Calculations on the chalcopyrite InGaAs2(110) surface (8.3 Å thin film) with HSE06 yield a computed lowest direct bandgap of 1.673 eV. In the lab, bulk Ga0.5In0.5As (alloy, F-43m) shows a band gap of 0.75 eV.

With HSE12+SOC, we obtain for lead selenide (P63/mmc) a computed lowest direct bandgap of 0.303 eV. Experimentally, PbSe (rocksalt, Fm-3m) has a smallest direct gap of 0.29 eV (300 K, direct).

With r²SCAN+rVV10, we obtain for a freestanding sheet of AsP3 (Cm) (2-layer) a computed lowest direct bandgap of 1.291 eV.

With HSE06, we obtain for the (110) surface plane of Rb-Ba-Hg-Bi compound RbBaHgBi (F-43m) (5.9 Å thin film) a computed lowest direct bandgap of 1.311 eV.

Calculations on the (11-20) surface of CaAuAs (P63mc) (8.8 Å film) with HISS yield a computed lowest direct bandgap of 1.339 eV.

With HSE06, we obtain for the SrHOBr(010) surface (C2/m) (10.6 Å thin film) a computed lowest direct bandgap of 5.445 eV.

Calculations on the (11-20) surface of BaZrO3 (R-3c) (11.8 Å film) with HSE06 yield a computed lowest direct bandgap of 5.158 eV. Experimentally, bulk BaZrO3 (cubic perovskite, Pm-3m) has a smallest direct gap of 4.89 eV (UV-visible transmittance).

With HSE06, we obtain for the thallium gold iodide TlAuI6 (C2/m) a computed lowest direct bandgap of 2.195 eV.

With HSE06, we obtain for the Zn3Se2Te(10-10) surface (P63mc) (7.1 Å thin film) a computed lowest direct bandgap of 2.371 eV.

Calculations on the (11-20) surface plane of titanium iron antimonide Ti2Fe3Sb2 (R3m) (6.3 Å thin film) with HSE06 yield a computed lowest direct bandgap of 0.484 eV.

Calculations on the (10-10) surface plane of magnesium scandium tin oxide MgSc2SnO6 (P-3m1) (11.6 Å thin film) with HSEsol yield a computed lowest direct bandgap of 2.823 eV.

With HSE06+D3(BJ), we obtain for a freestanding sheet of TaMoSe3Te (Cm) (2-layer) (remark: doubtful) a computed lowest direct bandgap of 0.339 eV.

Calculations on a slab model of the (010) surface of actinium lanthanum sulfide AcLaS4 (thickness ≈ 8 Å, indices referred to the ordered cell, Sc substituted for the outermost Ac) with PBEsol yield a computed lowest direct bandgap of 1.106 eV.

With HSE06, we obtain for the (110) surface plane of calcium lanthanum silver telluride CaLaAgTe3 (P21/m) (7.7 Å thin film) a computed lowest direct bandgap of 1.724 eV.

Calculations on the rubidium palladium hydride Rb2PdH4 (I4/mmm) with GW (G0W0@r²SCAN) yield a computed lowest direct bandgap of 4.569 eV.

Calculations on the (100) surface plane of titanium cobalt germanide TiCoGe (Pnma) (6.1 Å thin film) with HSE06 (remark: doubtful) yield a computed lowest direct bandgap of 0.564 eV.

With PBEsol, we obtain for the (010) surface plane of lead tin sulfide Pb3SnS4 (P21/m) (8.3 Å thin film) a computed lowest direct bandgap of 1.341 eV.

With HSE06, we obtain for Cu2CdSiSe3Te (Cm) a computed lowest direct bandgap of 1.411 eV.

With HSE06, we obtain for the (110) surface plane of magnesium zinc selenide MgZnSe2 (I-42d) (4.1 Å thin film) a computed lowest direct bandgap of 3.764 eV.

Calculations on a freestanding sheet of titanium tin sulfide TiSn3S8 (P2/m) (1-layer-thick film) with HSE06+D3 yield a computed lowest direct bandgap of 1.885 eV.

Calculations on a sheet of CdSbI (P21/m) (2 layers) with HISS+SOC yield a computed lowest direct bandgap of 1.023 eV.

With r²SCAN+rVV10, we obtain for a freestanding sheet of Pb2GeBr6 (P-31m) (2-layer) a computed lowest direct bandgap of 2.745 eV.

With PBEsol, we obtain for a slab model of the (010) surface of barium indium lead phosphide Ba2InPbP (around 10 Å in thickness, indices relative to the ordered structure's axes) (remark: doubtful: the gap is so narrow that the bands may be crossed or inverted) a computed lowest direct bandgap of 0.171 eV.

With HISS, we obtain for the hafnium titanium sulfide HfTiS4 (C2/m) a computed lowest direct bandgap of 1.527 eV and a hole eff. mass (directional harmonic avg.) of 0.329 m0.

Calculations on SnPtS2Se2 (C2/m) with rSCAN yield a computed lowest direct bandgap of 1.380 eV.

Calculations on the Pb4SnSTe4(010) surface (Cm) (9.1 Å thin film) with LDA yield a computed lowest direct bandgap of 0.838 eV.

Calculations on the CaGa2SiN4(100) surface (I-42m) (7.4 Å thin film) with LDA yield a computed lowest direct bandgap of 0.148 eV.

With mTASK, we obtain for the (101) surface plane of rubidium gold sulfide RbAuS2 (P4/mbm) (14.5 Å thin film) a computed lowest direct bandgap of 1.511 eV.

With HISS, we obtain for the (010) surface plane of indium gallium phosphide InGaP2 (Cm) (8.0 Å thin film) a computed lowest direct bandgap of 2.628 eV. Experimentally, bulk Ga0.5In0.5P (alloy, F-43m) has a band gap of 1.85 eV (direct).

Calculations on the (11-20) surface of Mg2Pb3S3Se2 (R-3m) (4.0 Å film) with EV93 yield a computed lowest direct bandgap of 2.674 eV.

With HSE06, we obtain for the (110) surface plane of zirconium lead oxide ZrPbO4 (I41/a) (7.4 Å thin film) a computed lowest direct bandgap of 2.431 eV.

Calculations on a freestanding sheet of silicon phosphide (R3m) (2-layer) with HSE12 yield a computed lowest direct bandgap of 3.007 eV and a hole eff. mass (directional harmonic avg.) of 4.349 m0. Measurements on bulk SiP (Cmc21) find a band gap of 1.71 eV.